DFT results

## InAg2Y [Fm-3m]
isotropic Eliashberg theory in PBEsol results
superconducting temperature by isotropic Eliashberg theory: 0.1 K

## KCsCl2F2 [I4mm]
r2SCAN results
static dielectric constant: 7

## GaAcO [I4_1/amd]
r2SCAN+rVV10, from the optical spectrum results
plasma energy of the free electrons: 3.77 eV

## wolframite-type WMgO4
the Bethe-Salpeter equation (on r2SCAN's bands) results
binding energy of the lowest singlet exciton by the Bethe-Salpeter equation: 1.190 eV
height of the first bright exciton above the lowest singlet: 136 meV
separation of the lowest singlet from the first that isn't dark: 136 meV
total oscillator strength of the first bright exciton: 1.34 per nm³
best-polarised oscillator strength of the first bright exciton: 4.0 per nm³
height of the lowest singlet exciton above the lowest triplet: 281.6 meV

## Re3Nb3Si2P [P-62m]
PBE results
density: 11.36 g/cm³
energy above competing phases: 68 meV/atom
cohesive energy: 6.84 eV/atom
states at Fermi level: 0.52 per eV per atom

## PbAu2Sb [P-6m2]
PBEsol results
rise of the phonon-limited resistivity with temperature at 300 K: 0.34 % per K

## ordered InI0.5Br0.5 [Pmma]
optB86b-vdW results
net magnetic moment: 0.0 μB per atom

## S3O8 [P1]
HSE06 results
calculated band gap: 4.8 eV

## ZrAl2Te4Br2 [P-3m1], element: Te
r2SCAN results
mean screening shift of Te 3d5/2: 0.97 eV

## HgMgAsO4 [P-1]
HSE06 results
calculated band gap: 4.0 eV

## La3CuGe2 [Pnma]
r2SCAN results
spin polarisation of the current, negative for the minority spin: 50 %
lowest plasma frequency of any direction: 0.92 eV
highest plasma frequency of any direction: 1.87 eV
resistivity times mean free path: 60.9 10⁻¹⁶ Ω m²
resistivity times mean free path, along the best axis: 36.9 10⁻¹⁶ Ω m²
resistivity times mean free path, along the worst axis: 128.3 10⁻¹⁶ Ω m²

## ordered Zr0.5Ti0.5O2 [Pc]
r2SCAN results
largest longitudinal piezoelectric stress coefficient: 0.70 C/m²
largest longitudinal piezoelectric strain coefficient: 3.7 pC/N
largest longitudinal piezoelectric voltage coefficient: 14.2 mV m/N
largest piezoelectric shear coefficient: 10.7 pC/N
hydrostatic piezoelectric coefficient: 5.3 pC/N
largest coupling of a longitudinal thickness vibration: 0.6 %

## BiLi2NaO4 [Cmmm]
PBEsol results
density: 5.74 g/cm³

## SbAsO4 [I41/amd]
HSE06 results
calculated band gap: 3.8 eV

## PtBa4 [Im-3m]
r2SCAN results
formation energy: -0.3 eV per atom

## KC2N3 [P2/c]
HSE06+D3 results
volume: 13 Å³ per atom
experiment: KC2N3 (P21/c): volume 17.37 Å³/atom (diffraction)

## KNa3Mg4(BO3)4 [R3]
r2SCAN results
electronic permittivity: 2.36
lowest optical vibration: 122 cm⁻¹
highest vibration at Γ, with the longitudinal shift: 1395 cm⁻¹
polar coupling factor 1/ε∞ − 1/ε0: 0.265

## SnCsSb [Imm2]
r2SCAN+rVV10 results
formation energy: -0.4 eV per atom

## ZnNaP [Pnma]
r2SCAN results
density-of-states mass of the electrons: 1.33 mₑ
electron mass in the lightest direction: 0.33 mₑ
electron mass in the heaviest direction: 1.17 mₑ
electrons' distance to the next band at their edge: 0.00 eV
density-of-states mass of the holes: 1.33 mₑ
hole mass in the lightest direction: 0.63 mₑ

## MgBe2F6 [C2]
r2SCAN results
electronic permittivity: 1.73
lowest optical vibration at Γ: 62 cm⁻¹
highest vibration at Γ, with the longitudinal shift: 987 cm⁻¹

## NiLaAsN [P4/nmm]
r2SCAN results
net magnetic moment: 0.0 μB per atom

## HgBaS2 [Pmc2_1]
r2SCAN+rVV10 results
density: 5.91 g/cm³
energy above competing phases: 19 meV/atom
cohesive energy: 3.66 eV/atom
experiment: density 5.92 g/cm³ (measured density)

## ZrHg2Cl5 [I4/m]
r2SCAN+D4 results
volume: 30 Å³ per atom

## CeCl2F6 [Immm]
HSE06 results
calculated least direct gap: 2.08 eV